Formula  Symmetry  System  Theory  Remark  Result  measured
ilmenite-type lithium metaniobate  -  -  HSE06+BSE  -  binding energy of the lowest direct exciton 0.995 eV; energy of the lowest bright exciton 4.537 eV; refractive index at 589 nm with excitons 2.215  LiNbO3 (R3c): refractive index = 2.29 (single crystal, at 633 nm, listed as n0)
zinc metavanadate  C2, no. 5  +0.75% isotropic strain within the (100) plane  PBEsol  -  lattice constant b 3.633 Å; lattice constant c 6.786 Å; density 3.586 g/cm³; mean distance to the nearest neighbour 1.736 Å; shortest distance from O to its first shell of neighbours 1.652 Å; longest distance from O to its first shell of neighbours 1.976 Å  -
Ag2SnSe3  Imm2  -  TPSS  doubtful: it includes the strain energy of another functional's geometry  energy of formation -0.19 eV per atom  -
Fe2Ni2Tl  R-3m  -  TM  -  computed band gap 0.00 eV  -
ZnAl2B6  P6/mmm, no. 191  -  r2SCAN  -  volume 8.6 Å³ per atom  -
W3MoS4Te4  P3m1, no. 156  -3% (0001) biaxial strain, out-of-plane dimension fixed  r²SCAN+D3(BJ)  -  mean distance to the nearest neighbour 2.524 Å; shortest distance from S to its first shell of neighbours 2.397 Å; longest distance from S to its first shell of neighbours 2.420 Å  -
NbW5  P-3m1, no. 164  -  LAK  -  density of states within about 0.2 eV of the Fermi level 0.320 states/eV per atom  -
diindium trisulfide  Imm2, no. 44  uniaxial strain ε = +2% along [100]  r2SCAN  -  volume 26.9 Å³ per atom  unstrained In2S3 (R-3c): volume = 21.83 Å³/atom (diffraction)
CrB-type YSi  Cmcm  -3% uniaxial strain along [010]  PBEsol  -  lowest optical phonon at the zone centre (negative if imaginary) 156.8 cm⁻¹  -
TaW4  R-3m, no. 166  -1% isotropic strain within the (11-20) plane  r2SCAN  -  density of states within about 0.2 eV of the Fermi level 0.361 states/eV per atom; energy relative to the unstrained cell 5.163 meV/atom; mean in-plane stress, positive in tension -5.116 GPa  -
FrCsKLaI6  F-43m, no. 216  -  HSE06  -  highest zone-centre vibration of the computed cell 140.3 cm⁻¹  -
HfCu3  Pm-3m, no. 221  -  r2SCAN  without LO-TO splitting  top optical phonon 179 cm⁻¹  -
K2SCl4  I4/mmm, no. 139  -  LAK  -  energy of formation -1.37 eV per atom  -
NbMo5  P4/mmm  -  PET-MAD-S 1.6 (machine-learned potential)  -  elastic constant C44 81.10 GPa; Poisson's ratio (Hill average) 0.274; longitudinal speed of sound in a polycrystal 5.412 km/s; transverse speed of sound in a polycrystal 3.021 km/s; elastic Debye temperature 396.4 K  -
WNi2  Immm, no. 71  -  HISS  -  transverse speed of sound in a polycrystal 2.963 km/s; elastic Debye temperature 433.1 K  -
PdAuZn  Cm, no. 8  -0.75% isotropic strain within the (001) plane  PBEsol  -  lowest optical phonon at the zone centre (negative if imaginary) 74.79 cm⁻¹  -
CsPbInCl6  P312, no. 149  uniaxial strain ε = -1.6% along [11-20]  PBEsol  -  computed smallest direct gap 3.518 eV  -
HfTiIr4Zn2  P4/mmm, no. 123  -  MS-B86bl  -  volume 14.6 Å³ per atom  -
BaPdPt2O6  Cmmm  on the lattice of SrPdPt2O6  PBEsol  -  density of states within about 0.2 eV of the Fermi level 0.231 states/eV per atom  -
sodium azide  R-3m, no. 166  -  WC  -  energy of formation -0.27 eV per atom  formation enthalpy = 21.7 kJ/mol, or 0.0562 eV/atom (298.15 K)
Y6LuScO2  Fm-3m, no. 225  -  PBEsol  -  density of states within about 0.4 eV of the Fermi level 1.090 states/eV per atom; shear modulus (Hill average) 29.65 GPa; Young's modulus (Hill average) 78.02 GPa; highest zone-centre vibration of the computed cell 315.1 cm⁻¹; energy of mixing from Y3ScO and Y3LuO in the Pm-3m structure 0.727 meV/atom; Poisson's ratio (Hill average) 0.316  -
ordered Ta0.25Nb0.75Mo  Pmm2, no. 25  -  vdW-DF2  -  density of states within about 0.2 eV of the Fermi level 1.111 states/eV per atom  -
9R-barium ruthenium trioxide  -  uniaxial strain ε = -0.8% along [0001]  WC  -  density of states within about 0.4 eV of the Fermi level 0.602 states/eV per atom  -
In5P2As2Sb  Cm, no. 8  uniaxial strain ε = -0.8% along [100]  PBEsol  -  lowest optical phonon at the zone centre (negative if imaginary) 38.17 cm⁻¹  -